Computed values

PBE+U run on As2Ba2MnO9 [P2_1/m, #11] finished: magnetic moment = 0.21 Bohr magnetons per atom
DFT-PBE run on silver platinum bismuth oxide AgPt2BiO4 [I4/mmm, #139] finished: V/N = 14.6 Å³/atom
DFT-r2SCAN run on KSrZrNbO6 [P4/nmm], +2.25% biaxial strain in the (001) plane finished: calculated E_g^dir = 1.355 eV
MACE-MPA-0 (machine-learned potential) run on C2MoSi [P6_3mc, #186], (0001) plane strained biaxially by -1% finished: V/N = 11.5 Å³/atom
PET-OMat-S (machine-learned potential) run on aluminum hafnium vanadium oxide AlHf2VO8 [I-4, #82] finished: V/N = 10.5 Å³/atom
CHGNet 0.3.0 (machine-learned potential) run on manganese cobalt oxide Mn3Co2O5 [R-3m, #166], (11-20) plane strained biaxially by -0.75% finished: V/N = 10.7 Å³/atom
HSEsol run on tin disulfide, free-standing 2D crystal finished: electron affinity χ = 5.02 eV
DFT-r2SCAN run on Br3NY2 [Ibam, #72], at a pressure of 1.5 GPa finished: V/N = 23.8 Å³/atom
PW91 run on tetragonal zirconium oxysulfide [P4/nmm, #129], [110] axis strained by +3%, remaining dimensions unchanged finished: CBM effective mass = 0.44 m₀
PET-OMat-S (machine-learned potential) run on tetragonal strontium hafnate, (001) plane strained biaxially by +3% finished: energy relative to the unstrained structure = 22.06 meV per atom, average in-plane stress (σ_xx + σ_yy)/2 (tensile > 0) = 8.112 GPa
DFT-HSE06 run on germanium monosulfide [Fm-3m, #225], same cell size and shape as GeSe finished: calculated E_g^dir = 0.696 eV; vs measured: unstrained GeS (Pnma): smallest direct gap 1.59 eV (single crystal, 295 K, photoreflectance)
PET-OMAD-S (machine-learned potential) run on monoclinic tungsten trioxide [P2_1/c, #14] finished: V/N = 13.8 Å³/atom; vs measured: volume 13.22 Å³/atom (diffraction)
SevenNet-l3i5 (machine-learned potential) run on lead silicide PbSi11 [P3m1, #156] finished: softest optical mode frequency at q = 0 (negative if unstable) = 36.84 cm-1
DFT-PBE run on BaPbPI [Pmm2] (remark: without LO-TO splitting) finished: highest-frequency Γ mode without LO–TO splitting = 248 cm-1
DFT-PBEsol run on Co3Pt2Ni3 intermetallic [P4mm, #99] finished: formation energy = -0.07 eV per atom
DFT-PBEsol run on ordered Zr0.5Ti0.5CoSb [P-4m2, #115] finished: softest optical mode frequency at q = 0 (negative if unstable) = 107.8 cm-1